How well do first-principles methods describe AuVS2 (P63/mmc)?

Volume: expt.: 16.49 Å³/atom (diffraction) | calculated: r²SCAN 17.17 Å³/atom; PBE 17.03 Å³/atom